Calculations on HfTaN2 (Pmmn) with PET-OMat-S (machine-learned potential) yield a mean atomic volume of 11.2 A^3/atom. With MACE-MPA-0 (machine-learned potential), we obtain for edgarbaileyite (Hg6Si2O7) (+2% biaxial strain in the (010) plane) a mean atomic volume of 18.3 A^3/atom. As measured, unstrained Hg6Si2O7 (C2/m) has a volume of 16.74 Å³/atom (diffraction). With r2SCAN, we obtain for orthorhombic TiSnO3 (Amm2, no. 38) (at 10 GPa) a mean atomic volume of 11.7 A^3/atom. Calculations on tetragonal SnTi2PbO6 (P4/mmm, no. 123) (at 4.5 GPa) with PBEsol yield a mean atomic volume of 11.7 A^3/atom. With PBEsol, we obtain for monoclinic ordered Ta0.6Nb0.4C (C2/m, no. 12) (+1% biaxial strain in the (001) plane) a mean atomic volume of 11.1 A^3/atom. With PBEsol, we obtain for monoclinic ordered W0.2Mo0.8As0.8P0.2 (Cm, no. 8) a mean atomic volume of 15.5 A^3/atom. Calculations on cubic ordered Zn0.25Cd0.75O (P-43m, no. 215) (-1% biaxial strain in the (001) plane) with r²SCAN+rVV10 yield a mean atomic volume of 14.8 A^3/atom. With PBE, we obtain for cubic AsTe (Fm-3m, no. 225) (+0.8% uniaxial strain along [111]) a mean atomic volume of 26.0 A^3/atom. Calculations on hexagonal Co6WTa (P-6m2, no. 187) (spins ferromagnetic) with PBEsol (remark: doubtful) yield a mean atomic volume of 11.3 A^3/atom. Calculations on hexagonal ZrTaN2 (P-6, no. 174) with PBEsol yield a mean atomic volume of 12.1 A^3/atom. Calculations on InAgO (Cmme) with PBEsol (remark: doubtful) yield a mean atomic volume of 17.9 A^3/atom. Calculations on bridgmanite (magnesium metasilicate) with LDA yield a mean atomic volume of 8.0 A^3/atom. Experimentally, MgSiO3 (Pnma) has a volume of 8.12 Å³/atom (diffraction). Calculations on orthorhombic TaBiBa2O6 (Pmm2, no. 25) with PET-OMAD-S (machine-learned potential) yield a mean atomic volume of 17.4 A^3/atom. With PET-OMAD-S (machine-learned potential), we obtain for CoTiNi2Ge4 (Pm) (+1% biaxial strain in the (100) plane) a mean atomic volume of 14.0 A^3/atom. Calculations on Ir4GeSi (P-6m2) (at 6 GPa) with PBEsol yield a mean atomic volume of 13.6 A^3/atom. Calculations on cubic Ni4FeYSe8 (F-43m, no. 216) (at 3 GPa) with PBE yield a mean atomic volume of 19.9 A^3/atom.